DFT results

compound; space group; system; theory; calculated energy band gap [eV]; measured
Cu4SnGeS6; Cm; under biaxial strain of +1% in the (100) plane; HSEsol; 0.52; -
V4Rh4Ga2BiSb; I-4; with the lattice vectors of Nb4Rh4Ga2BiSb; TASK; 0.62; -
MgGeN2; I-42d; -; M06-SX; 4.42; MgGeN2 (Pna21): band gap 4.28 eV (film, optical transmittance)
V2MoSi2; P4/mbm; -; LDA; 0.00; -